Formula, Symmetry, System, Method, Volume [Å³/atom], measured
zinc-blende InAs, F-43m, -1.2% biaxial strain in the (111) plane, PBEsol+D3(BJ), 27.5, unstrained InAs (F-43m): volume = 27.79 Å³/atom (diffraction)
sodium lithium niobium oxide NaLiNb₂O₆, R3, +1% (11-20) biaxial strain, PET-OMat-S (machine-learned potential), 12.1, -
HfGeO4, Cmmm, -, LDA, 10.7, HfGeO4 (I41/a): volume = 10.34 Å³/atom (diffraction)
Mn2SiGe, P21, -, MACE-MPA-0 (machine-learned potential), 12.6, -
Au2HgSn, P-6m2, at 0.5 GPa, PBE, 23.0, -
lithium silver bromide Li₃AgBr₄, R-3m, -, PBEsol, 20.7, -
CuPt-ordered In₂AsSb, -, -, PBEsol+D3(BJ), 30.1, -
intermetallic FePd₃Ni₃Al, P-4m2, -, EAM (force field), 13.4, -
rock salt zirconium monocarbide, Fm-3m, P = 20 GPa, SCAN, 12.1, "ZrC (Fm-3m) at ambient pressure: volume = 12.98 Å³/atom (298 K, diffraction)"
Al₂SiO₅, Pnnm, -, PET-OMat-S (machine-learned potential), 11.0, "volume = 10.70 Å³/atom (298 K, diffraction)"
Cd2AlIn3O8, R-3m, +2.4% biaxial strain in the (0001) plane, PET-MAD-S 1.6 (machine-learned potential), 13.3, -
intermetallic CoCu₂Al₃, P4/mmm, -, PET-OMat-S (machine-learned potential), 12.7, -
tantalum niobium nitride Ta₅NbN₃, Cm, +2% (001) biaxial strain, r2SCAN, 13.6, -
yttrium indium nitride YInN₂, C2/m, -, PET-OMAD-S (machine-learned potential), 13.5, -
rock salt titanium mononitride, -, -, revTPSS, 9.5, volume = 9.49 Å³/atom (diffraction)
Cu3Pt, Pm-3m, -, PET-OMAD-S (machine-learned potential), 12.3, -